Computed values

PbZn2O3 (Immm, orthorhombic), with the lattice vectors of BaZn2O3 by DSH -> theoretical smallest direct gap 3.374 eV
CsAlTe2 (Immm, orthorhombic), pressure: 4 GPa by DFT (PBEsol) -> theoretical smallest direct gap 1.528 eV
Ba6SiGeO2 (I-42m), -1.5% uniaxial strain along [110] by HSE06 hybrid DFT -> theoretical smallest direct gap 0.313 eV
HHgOF (Pmn21, orthorhombic), with the lattice vectors of HCdOF by DFT-LDA -> theoretical smallest direct gap 0.460 eV
Hg3PbS2Se2 (Cmm2, orthorhombic) by B1WC -> theoretical smallest direct gap 1.502 eV, median ħω of optical transitions 4.400 eV
tetragonal lanthanum vanadate, (001) in-plane biaxial strain of +2.25%, no out-of-plane cell relaxation by HSE06 hybrid DFT -> theoretical smallest direct gap 4.670 eV, E_strain 9.035 meV/atom, ⟨σ∥⟩ (tension positive) 4.239 GPa
TlHgSbBr6 (P312, trigonal) by HSE06 hybrid DFT -> theoretical smallest direct gap 2.939 eV, hole effective mass mh* harmonically averaged over directions 1.660 m0
GeBiSbTe4, atomically thin sheet, +2.4% equibiaxial in-plane strain by HSEsol -> theoretical smallest direct gap 0.584 eV
HfO3 (Cmcm) by rev-vdW-DF2 -> theoretical smallest direct gap 3.085 eV
ScSb3Se4Te2 (Cm), -1% uniaxial strain along [010] by HSE06+D3 -> theoretical smallest direct gap 1.206 eV
kesterite-type ZnCu2GeSe4 by HSE06 hybrid DFT -> theoretical smallest direct gap 1.236 eV, median ħω of optical transitions 5.496 eV [expt.: band gap = 1.38 eV (powder, diffuse reflectance)]
RbLiMgSe2 (I-4m2, tetragonal) by DFT (PBEsol) -> theoretical smallest direct gap 2.624 eV
Cu2HgGeSeTe3 (Cm, monoclinic), (001) in-plane biaxial strain of +2.4%, no out-of-plane cell relaxation by HSE06 hybrid DFT (remark: doubtful) -> theoretical smallest direct gap 0.228 eV
zinc tantalate (C2, monoclinic), -2.4% isotropic strain within the (001) plane by HSE06 hybrid DFT -> theoretical smallest direct gap 5.809 eV [expt.: unstrained ZnTa2O6 (Pbcn): band gap = 4.36 eV]
Mg3Sn4GeO8 (Pm, monoclinic), pressure: 3 GPa by rev-vdW-DF2 -> theoretical smallest direct gap 0.734 eV
MgHgS2 (Cm, monoclinic), -2% isotropic strain within the (001) plane by r²SCANh -> theoretical smallest direct gap 2.061 eV
BiTlF6 (Fm-3m, cubic) by HLE17 -> theoretical smallest direct gap 3.697 eV
Pb2YSbO6 (Fm-3m, cubic), with the lattice vectors of Ba2YSbO6 by HSE06 hybrid DFT -> theoretical smallest direct gap 3.616 eV, median ħω of optical transitions 7.414 eV
bismuth niobate (Cmc21, orthorhombic), uniaxial strain ε = +1% along [010] by LAK -> theoretical smallest direct gap 3.279 eV [expt.: BiNbO4 (P-1): optical gap = 3.36 eV (at an unstated temperature, by diffuse reflectance, on a polycrystal)]
La2NOCl (P3m1, trigonal) by DD-RSH-CAM -> theoretical smallest direct gap 4.222 eV
K2TaNbO6 (Cm, monoclinic), uniaxial strain ε = +1% along [001] by GW (G0W0@r²SCAN) -> theoretical smallest direct gap 3.975 eV
Pb3ZnTaNbO9 (P3m1, trigonal) by LAK -> theoretical smallest direct gap 3.715 eV
Mg4Sn3GeAs8 (P1, triclinic) by HSE06 hybrid DFT -> theoretical smallest direct gap 1.399 eV
cadmium metastannate (R-3c, rhombohedral), (0001) in-plane biaxial strain of +2%, no out-of-plane cell relaxation by WC -> theoretical smallest direct gap 0.453 eV [expt.: unstrained CdSnO3 (Pnma): band gap = 3.0 eV (powder)]